[r2SCAN meta-GGA] BaMg2Au (space group Cmcm): E_f = -0.48 eV atom⁻¹
[r²SCAN+D3(BJ)] In2SeS4 (space group C2/m): E_f = -0.46 eV atom⁻¹
[DFT-LDA] Ga2Al2S2Te3Se (space group P1) (remark: doubtful: it includes the strain energy of another functional's geometry): E_f = -0.55 eV atom⁻¹
[DFT (PBEsol)] Ba8Pd4Te3S (space group C2/m): E_f = -1.01 eV atom⁻¹
[PET-OMAD-S (machine-learned potential)] La3Cu2Zn (space group P4/mmm): E_f = -0.26 eV atom⁻¹
[SG4] Ag2Cu2In (space group R-3m) (remark: doubtful: it includes the strain energy of another functional's geometry): E_f = 0.16 eV atom⁻¹
[rMS-RPBEl] La2PdAgGe2 (space group P-6m2) (remark: doubtful: it includes the strain energy of another functional's geometry): E_f = -0.84 eV atom⁻¹
[HSE06 hybrid DFT] Rb2TeBrCl3I2 (space group Cm): E_f = -1.15 eV atom⁻¹
[DFT (PBEsol)] hexagonal BaFeO3: E_f = -2.08 eV atom⁻¹
[r2SCAN meta-GGA] RuIr3Pt2Ni2Si8 (space group Cm): E_f = -0.53 eV atom⁻¹
[DFT (PBEsol)] CaCdOS (space group Pmm2): E_f = -1.67 eV atom⁻¹
[DFT (PBEsol)] Ga3Al2AsP3Sb (space group C2): E_f = -0.33 eV atom⁻¹
[DFT (PBEsol)] Ta4WMn5 (space group P4/mmm): E_f = -0.21 eV atom⁻¹
[DFT-LDA] bismuth selenide iodide (BiSeI) (space group Pnma) (remark: doubtful: it includes the strain energy of another functional's geometry): E_f = -0.53 eV atom⁻¹; vs experimental value: formation enthalpy = -0.3538 eV/atom (powder, 298 K, EMF with an ionic-liquid electrolyte)
[HSE06 hybrid DFT] GaAl2N2P (space group P3m1) (remark: doubtful: it includes the strain energy of another functional's geometry): E_f = -0.62 eV atom⁻¹
[DFT (PBEsol)] Cu3SbTe2Se2 (space group C2): E_f = -0.08 eV atom⁻¹
[HSE06 hybrid DFT] TiPtS3O (space group Cm) (remark: doubtful: it includes the strain energy of another functional's geometry): E_f = -0.89 eV atom⁻¹
[HSE06 hybrid DFT] CaY5Ru4 (space group P4/mmm) (remark: doubtful: it includes the strain energy of another functional's geometry): E_f = -0.38 eV atom⁻¹
[DFT (PBEsol)] CsInBr3 (space group Fm-3m): E_f = -1.35 eV atom⁻¹
[DFT (PBEsol)] SrMgPdSi2 (space group I-4m2): E_f = -0.58 eV atom⁻¹
[rSCAN] Ir4Sb3AsS4 (space group R3) (remark: doubtful: it includes the strain energy of another functional's geometry): E_f = -0.60 eV atom⁻¹
[HSE06 hybrid DFT] KRbU2O6 (space group Fm-3m): E_f = -3.23 eV atom⁻¹
[PET-MAD-S 1.6 (machine-learned potential)] ScZr4N5 (space group I4/m): E_f = -2.06 eV atom⁻¹
[r2SCAN meta-GGA] Zn4CdS4Se (space group I-4): E_f = -0.91 eV atom⁻¹
[MACE-MPA-0 (machine-learned potential)] LuCuO3 (space group Pnma): E_f = -2.22 eV atom⁻¹
[DFT-LDA] Cs4RbCuSb2 (space group R-3m) (remark: doubtful: it includes the strain energy of another functional's geometry): E_f = -0.36 eV atom⁻¹
[r2SCAN meta-GGA] SrCaRuH6 (space group F-43m): E_f = -0.69 eV atom⁻¹
[GAM] TiNi3Zn2 (space group P4/mmm) (remark: doubtful: it includes the strain energy of another functional's geometry): E_f = -0.26 eV atom⁻¹
[DFT (PBEsol)] Sc2Pd2Sn (space group P4/mbm): E_f = -0.91 eV atom⁻¹
[DFT-LDA] K4InCl5 (space group I4/m) (remark: doubtful: it includes the strain energy of another functional's geometry): E_f = -1.85 eV atom⁻¹
[r²SCAN+rVV10] WIrCo2 (space group Cmcm) (remark: doubtful: it includes the strain energy of another functional's geometry): E_f = -0.11 eV atom⁻¹
[DFT-LDA] Hg2Mg4SSe5 (space group Cm) (remark: doubtful: it includes the strain energy of another functional's geometry): E_f = -0.93 eV atom⁻¹